DFT results

At the optB86b-vdW level, Ti3Pt2Zn (Pmma) (remark: doubtful) shows a highest spin moment of any atom of 0.002 μ_B.
At the HISS level, a neutral Mg vacancy in NiPt$_{2}$Mg (#123) (simulation box of 32 atoms) shows a highest spin moment of any atom of 1.454 μ_B.
At the r²SCAN+rVV10 level, an atomically thin sheet of HMnCl$_{3}$ shows a highest spin moment of any atom of 4.544 μ_B.
At the r²SCAN-L level, a neutral Zn vacancy (site 1 of 3) in CaZn3F8 (Cm) (36-atom cell) shows a highest spin moment of any atom of 0.126 μ_B.
According to GGA-PBEsol, CrMoW$_{2}$N$_{4}$ (#189) (remark: doubtful) has a highest spin moment of any atom of 0.195 μ_B.
According to r²SCAN, KMnF3 (Pnma) (remark: not the ground state) has a highest spin moment of any atom of 4.428 μ_B. In the lab, it shows an ordered moment of 4.8 μB (for Mn, give or take 0.2, at 10 K, by neutron diffraction, on a powder).
According to HSE, EuH$_{2}$ (010) (#62) (d$_{slab}$ = 5.4 Å) has a highest spin moment of any atom of 6.727 μ_B.
According to TASK, P incorporated on the Se sublattice in Sc$_{2}$S$_{2}$Se (#71) (sublattice concentration 1/7) (remark: doubtful: differences from other cells or methods may come from unequal k-meshes, smearings or other settings) has a highest spin moment of any atom of 0.388 μ_B.
At the HISS level, V2TiO5 (Cmcm) shows a highest spin moment of any atom of 1.647 μ_B.
According to GGA-PBEsol, ZrMnY$_{2}$S$_{6}$ (#146) has a highest spin moment of any atom of 4.157 μ_B.
According to r²SCAN+rVV10, Ba7Tl13ZnS14 (R3) has a highest spin moment of any atom of 0.102 μ_B.
According to HSE03, a slab cut parallel to the (10$\bar{1}$0) plane of PdGdSb (around 8 angstroms thick, outermost palladium swapped out for nickel) has a highest spin moment of any atom of 7.133 μ_B.
At the r²SCAN level, Ga incorporated on the Nb sublattice in Nb$_{2}$Cu$_{3}$O$_{8}$ (#2) (sublattice concentration 1/4) (remark: not the ground state) shows a highest spin moment of any atom of 0.662 μ_B.
At the r²SCAN level, a neutral Ga vacancy (site 5 of 5) in InGa5AlSb7 (Cm) (42-atom cell) shows a highest spin moment of any atom of 0.129 μ_B.
At the HSE level, S incorporated on the Br sublattice (site 2 of 2) in AuFr$_{5}$Br$_{4}$ (#69) (sublattice concentration 1/12) (remark: doubtful: two programs disagree under PBEsol) shows a highest spin moment of any atom of 0.908 μ_B.
According to LDA (VWN), fluorite NpO$_{2}$ has a highest spin moment of any atom of 2.820 μ_B.
According to HSE, Cu$_{2}$Au$_{2}$Ni$_{3}$CoN$_{2}$ (#69) (remark: doubtful) has a highest spin moment of any atom of 2.153 μ_B.
According to PBEsol+SOC, MnV$_{2}$Br$_{6}$ (#12) (remark: not the ground state) has a highest spin moment of any atom of 4.421 μ_B and a highest atom-resolved orbital moment m$_{L}$ in absolute value of 0.010 μ_B.
According to r²SCAN+rVV10, Mo incorporated on the Ga sublattice (site 2 of 2) in Ga$_{4}$CaO$_{7}$ (#15) (sublattice concentration 1/16) (remark: doubtful: differences from other cells or methods may come from unequal k-meshes, smearings or other settings) has a highest spin moment of any atom of 0.648 μ_B.
According to mTASK, HoH$_{3}$O$_{3}$ (#176) has a highest spin moment of any atom of 3.895 μ_B.
At the HSE level, the (001) surface of Rb3Mn2Br7 (I4/mmm) (13.6 Å film) (remark: not the ground state) shows a highest spin moment of any atom of 4.659 μ_B.
According to HSE12, SmOF (001) (#62) (d$_{slab}$ = 3.4 Å) has a highest spin moment of any atom of 4.850 μ_B.
At the HLE17 level, GaRuF$_{6}$ (#148) shows a highest spin moment of any atom of 0.917 μ_B.
At the GGA-PBEsol level, CoPdAg$_{2}$F$_{6}$ (110) (#2) (d$_{slab}$ = 12.8 Å) shows a highest spin moment of any atom of 2.812 μ_B.
At the LDA+U level, an atomically thin sheet of Pd$_{2}$FeO$_{6}$ (#162) (N = 2 layers) shows a highest spin moment of any atom of 1.992 μ_B.
According to HSE, Ti2FePtN (Cmmm) has a highest spin moment of any atom of 2.931 μ_B.
According to DD-r²SCANH, SnMnTl$_{2}$Br$_{6}$ (#148) has a highest spin moment of any atom of 4.545 μ_B.
According to LDA+U, K2BaMnV2O8 (P-3m1) has a highest spin moment of any atom of 4.566 μ_B.
At the r²SCAN level, Hf substituting for La in LaAl3O6 (C2/c) (1 in 4) (remark: doubtful: differences from other cells or methods may come from unequal k-meshes, smearings or other settings) shows a highest spin moment of any atom of 0.381 μ_B.
At the GGA-PBEsol level, the (10-10) surface of CePdCd (P-62m) (13.1 Å film) shows a highest spin moment of any atom of 0.984 μ_B.
According to r²SCAN, M-type TaGdO$_{4}$ (110) (d$_{slab}$ = 14.4 Å) has a highest spin moment of any atom of 6.932 μ_B.
According to HSE, Mo incorporated on the Mg sublattice (4-fold site) in hexagonal Mg$_{3}$BN$_{3}$ (sublattice concentration 1/24) (remark: doubtful: differences from other cells or methods may come from unequal k-meshes, smearings or other settings) has a highest spin moment of any atom of 1.009 μ_B.